Calculated properties

ordered TaAs₀.₅P₀.₅ (Cm, no. 8)
functional: GGA-PBEsol
highest zone-centre vibration of the computed cell: 406.8 cm⁻¹

VPt₂Al (Fm3̄m, no. 225)
functional: SevenNet-0 (machine-learned potential)
lowest optical phonon at the zone centre (negative if imaginary): 24.58 cm⁻¹

L12 TiPt₃, +1% strain applied along the [111] axis
functional: MGGAC
density of states within about 0.2 eV of the Fermi level: 0.333 states/eV per atom
mean Fermi velocity: 2.844 10⁵ m/s

wolframite-type nickel molybdate (P2/c, no. 13), biaxial ε_∥ = -2%, (010) plane
functional: r²SCAN+rVV10
remark: not the ground state
magnetic moment: 0.33 μB per atom

Hg₂Cd₃S₃Te₂ (R3m, no. 160)
functional: PET-OMat-S (machine-learned potential)
shear modulus (Hill average): 13.14 GPa
Young's modulus (Hill average): 35.73 GPa
elastic constant C11: 64.41 GPa
elastic constant C12: 31.37 GPa
elastic constant C13: 29.55 GPa
elastic constant C33: 72.62 GPa

Zn8Se3Te5 (P3m1)
functional: PET-OMAD-S (machine-learned potential)
volume: 25.9 Å³ per atom

Ag3AlIn2Te6 (C2)
functional: SevenNet-0 (machine-learned potential)
volume: 34.0 Å³ per atom

AgSeF₆ (Fm3̄m, no. 225)
functional: MS1
formation energy: -1.41 eV per atom

NaLi₂YP₂ (P3̄m1, no. 164), in the unit cell of NaLi₂YAs₂
functional: HSE
computed smallest direct gap: 2.102 eV

Ba₂Sn₃O₈ (C2/m, no. 12), +1.5% equibiaxial strain in (001), other strain components zero
functional: GGA-PBEsol
energy relative to the unstrained cell: 4.669 meV/atom
mean in-plane stress, positive in tension: 2.998 GPa

hafnium ditelluride (C2/m, no. 12)
functional: rVV10
density of states within about 0.4 eV of the Fermi level: 0.280 states/eV per atom

CaPtN (P4₂/mmc, no. 131), biaxial ε_∥ = +1.5%, (110) plane
functional: GGA-PBEsol
density of states within about 0.2 eV of the Fermi level: 0.287 states/eV per atom
energy relative to the unstrained cell: 2.626 meV/atom
mean in-plane stress, positive in tension: 1.681 GPa

Cs₂PbCl₅Br (I4mm, no. 107)
functional: SCAN
formation energy: -1.56 eV per atom

Hf₂TiNbGe₂ (P4̄m2, no. 115)
functional: BEEF-vdW
density of states within about 0.2 eV of the Fermi level: 0.569 states/eV per atom

Zn5S2Se2Te (R3m), +1.5% biaxial strain in the (10-10) plane
functional: GGA-PBEsol
volume: 22.5 Å³ per atom

L12 MnPt₃ (Pm3̄m, no. 221), biaxial ε_∥ = +1%, (111) plane
functional: HSE
density of states within about 0.2 eV of the Fermi level: 0.469 states/eV per atom
spin polarisation near the Fermi level: 19.09 %
largest spin moment on one atom: 4.268 μB
experimental value: unstrained MnPt3 (Pm-3m): ordered moment 3.72 μB (for Mn, Mn site, incompletely ordered alloy, polarized neutron diffraction)

CuIr₃ (Cmmm, no. 65)
functional: GGA-PBEsol
Poisson's ratio (Hill average): 0.306
longitudinal speed of sound in a polycrystal: 5.139 km/s
transverse speed of sound in a polycrystal: 2.717 km/s
elastic Debye temperature: 379.0 K

lead telluride (P6₃/mmc, no. 194), -0.8% strain applied along the [112̄0] axis
functional: r²SCAN
computed smallest direct gap: 0.487 eV
experimental value: unstrained PbTe (rocksalt, Fm-3m): smallest direct gap 0.32 eV (300 K)

PbBe3TeSSe2 (Cm)
functional: GGA-PBEsol
formation energy: -0.45 eV per atom

ZnAl2O4 spinel (Fd-3m)
functional: r²SCAN+D3(BJ)-ATM
static dielectric constant: 8.5
experimental value: static permittivity 8.5 (microwave dielectric measurement)

ScRu₂RhB₂ (Cmmm, no. 65)
functional: BLYP
volume: 13.3 Å³ per atom

Hf₄AuGaN₂ (P6̄m2, no. 187)
functional: r²SCAN+SOC
computed band gap: 0.00 eV

BaPbW2O6 (Fm-3m)
functional: GGA-PBEsol
volume: 12.8 Å³ per atom

Pb₃Si₄Ge (Pm, no. 6)
functional: r²SCAN+rVV10
computed band gap: 0.00 eV